Calculated properties

| Crystal | Symmetry | System | Theory | Remark | Result | experiment |
|---|---|---|---|---|---|---|
| InTl3K2Br6 | C2, no. 5 | +0.5% isotropic strain within the (001) plane | DFT-HSE06 | - | theoretical minimum direct band gap 3.300 eV | - |
| Zn2CdO3 | Cmc21, no. 36 | - | revM11 | - | theoretical minimum direct band gap 7.647 eV | - |
| anatase TiO2 | - | (001) in-plane biaxial strain of +1.6%, no out-of-plane cell relaxation | DFT-HSE06 | - | theoretical minimum direct band gap 3.791 eV | unstrained TiO2 (anatase, I41/amd): smallest direct gap 3.5 eV |
| rhombohedral Al4C3 | R-3m | -3% uniaxial strain along [1-100] | SCAN | - | theoretical minimum direct band gap 2.258 eV | - |
| Sr2LuAsO6 | C2/m | - | DFT-PBEsol | - | theoretical minimum direct band gap 3.699 eV | - |
| Bi2S3 | R-3c | - | AM05 | - | theoretical minimum direct band gap 1.379 eV | Bi2S3 (Pnma): smallest direct gap 1.7 eV (electrodeposited film) |
| In4P2AsSb | P-4m2 | - | r2SCAN+D4 | - | theoretical minimum direct band gap 0.214 eV | - |
| LaNbO4 | I41/a | +3% uniaxial strain along [001] | DFT-HSE06 | - | theoretical minimum direct band gap 5.888 eV | unstrained LaNbO4 (monoclinic fergusonite, C2/c): band gap 4.35 eV (powder, UV-vis diffuse reflectance) |
| In2Ba3O6 | I4/mmm, no. 139 | [110], [001] shear strain component = +3% | DFT-HSE06 | - | theoretical minimum direct band gap 2.887 eV; elastic strain energy 2.025 meV atom⁻¹; shear stress component 1.252 GPa | - |
| hexagonal Ge2Bi2Te5 | P-3m1, no. 164 | - | DFT-r2SCAN | - | theoretical minimum direct band gap 0.818 eV | - |
| Rb3TeF | Pm-3m, no. 221 | - | TASK | - | theoretical minimum direct band gap 4.826 eV | - |
| CdPb6STe6 | R3m, no. 160 | - | HISS+SOC | doubtful: this method may have relaxed the cell to another structure than the given one | theoretical minimum direct band gap 0.830 eV | - |